Simulation summary

Task: estimate the r²SCAN result for Au3FeTi4 in P4/mmm (-1.5% biaxial strain in the (110) plane).
Answer: calculated energy gap 0.00 eV

Task: estimate the SCAN+rVV10 result for In2O3 (indium(III) oxide) in C2/m (at 15 GPa).
Answer: m_h* (harmonic average over directions) 1.179 m_0

Task: estimate the BEEF-vdW result for C18H12Br4 in P-1 (at 6 GPa).
Answer: mean atomic volume 10.4 Å3/atom

Task: estimate the BLYP result for Co5Fe in Cmmm.
Answer: DOS within ~0.2 eV of E_F 1.013 states/eV per atom, spin polarisation near the Fermi level -69.86 % and maximum site-projected spin moment 2.591 Bohr magnetons

Q: What does HSE06 give for HgK2SiTe4 in P4/nbm (P-42m order with 100% unlike pairs)?
A: The mean atomic volume is 34.2 Å3/atom.

Q: What does r²SCAN give for ErSH in P-6m2?
A: The ΔH_f is -1.83 eV per atom.

Q: What does optB88-vdW give for ZrNbSnS6 in Cm?
A: The DOS within ~0.2 eV of E_F is 0.323 states/eV per atom.

Task: estimate the N12 result for AgCa2LiCl6 in R3 (at 1.5 GPa).
Answer: mean atomic volume 23.1 Å3/atom

Q: What does r²SCAN give for NaCuHgSiS4 in I-4?
A: The CBM effective mass is 0.22 m_0.

Task: estimate the r²SCAN result for ScLiAlSn in Pmmm (on the lattice of ScAgAlSn).
Answer: transverse acoustic velocity v_T in polycrystalline form 3.435 km/s and Debye characteristic temperature from elastic data 419.2 K

Task: estimate the OFR2 result for In8As3Sb5 in R3m (remark: doubtful: it includes the strain energy of another functional's geometry).
Answer: ΔH_f -0.21 eV per atom

Task: estimate the HSE06+BSE result for AlNaSiO4 in I-4 (I-4 order with 100% unlike pairs).
Answer: ground-state direct-exciton binding energy 1.175 eV and refractive index at 589 nm including excitonic effects 1.586
Measurements on AlNaSiO4 (nepheline, P63) find a refractive index of 1.537 (at 589 nm).

Task: estimate the r2SCAN0 result for SiO2 (silicon dioxide) in Cc (+0.75% biaxial strain in the (001) plane).
Answer: calculated energy gap 8.46 eV
Experimentally, unstrained SiO2 (phase not stated) has a band gap of 9.0 eV (300 K).

Task: estimate the OFR2 result for Ru3IrNiAl5 in P4mm.
Answer: mean atomic volume 12.9 Å3/atom

Task: estimate the r2SCAN+rVV10 result for Sc2CoRh3Sn2 in Fmmm (+3% uniaxial strain along [100]).
Answer: DOS within ~0.2 eV of E_F 0.488 states/eV per atom, strain energy 4.881 meV per atom and longitudinal stress in uniaxial tension (+) or compression (−) 3.704 GPa

Q: What does LDA give for Pd2Ge2TeSe in P21?
A: The DOS within ~0.4 eV of E_F is 0.319 states/eV per atom.

Q: What does r²SCAN give for In2CuV in P4/mmm?
A: The mean atomic volume is 16.9 Å3/atom.

Task: estimate the r²SCAN result for PdP2 (palladium diphosphide) in Pa-3 (on the lattice of NiP2).
Answer: isotropic Poisson ratio (VRH) 0.322, aggregate compressional wave velocity V_P 8.404 km/s, transverse acoustic velocity v_T in polycrystalline form 4.305 km/s and Debye characteristic temperature from elastic data 604.7 K

Q: What does rev-vdW-DF2 give for PtTiS4 in P2/m?
A: The mean atomic volume is 18.9 Å3/atom.

Q: What does AM05 give for NiRh5 in Cmmm (remark: doubtful: it includes the strain energy of another functional's geometry)?
A: The ΔH_f is 0.05 eV per atom.

Task: estimate the PBEsol result for Ni4Ti4GeSi3 in Pm (-0.5% uniaxial strain along [100]).
Answer: a-axis length 6.088 Å, b lattice parameter 3.652 Å, cell parameter along the c axis 6.992 Å, ρ_calc 6.228 g cm⁻³, average nearest-neighbor distance ⟨d_NN⟩ 2.385 Å and shortest Ti–neighbor distance in the first coordination shell 2.558 Å

Task: estimate the LDA result for Cr3Fe5 in Cmmm.
Answer: DOS within ~0.2 eV of E_F 1.364 states/eV per atom, spin polarisation near the Fermi level -8.61 % and maximum site-projected spin moment 0.383 Bohr magnetons

Task: estimate the MACE-MPA-0 (machine-learned potential) result for ZnRu3Hf4 in P4/mmm (at 6 GPa).
Answer: mean atomic volume 16.8 Å3/atom

Q: What does r²SCAN give for GaInSe3 in P63/mmc (on the lattice of InGaS3)?
A: The DOS within ~0.2 eV of E_F is 0.038 states/eV per atom.

Q: What does GAM give for LaAlO3 in P21/m?
A: The ΔH_f is -2.78 eV per atom.
As measured, La2Al2O6 (R-3c) has a formation enthalpy of -3588 kJ/mol (298 K).

Task: estimate the PBEsol result for PdLa2As2 in P63/mmc.
Answer: calculated energy gap 0.00 eV

Q: What does PBEsol give for Sn2InPd6 in C2/m?
A: The mean atomic volume is 16.5 Å3/atom.

Task: estimate the HSE06 result for PtCr2WC in P4/mmm (-0.5% biaxial strain in the (001) plane).
Answer: DOS within ~0.4 eV of E_F 0.381 states/eV per atom, maximum site-projected spin moment 2.320 Bohr magnetons, strain energy 0.964 meV per atom and average in-plane stress (σ_xx + σ_yy)/2 (tensile > 0) -2.591 GPa

Task: estimate the PBEsol result for Re5In in Cmmm.
Answer: calculated energy gap 0.00 eV

Q: What does PBEsol+DMFT give for Sc3Ni2Ag in P4/mmm?
A: The max. long-lived d moment (PM state) is 0.060 Bohr magnetons, the max. instantaneous d moment is 1.016 Bohr magnetons and the quasiparticle mass enhancement is 1.102.

Task: estimate the LAK result for Tl3Cs2I2Br3 in C2/m (remark: doubtful: it includes the strain energy of another functional's geometry).
Answer: ΔH_f -1.47 eV per atom

Task: estimate the LDA result for Te (tellurium) in Pm-3m.
Answer: mean atomic volume 31.3 Å3/atom
Measurements on Te (P3121) find a volume of 34.00 Å³/atom (diffraction).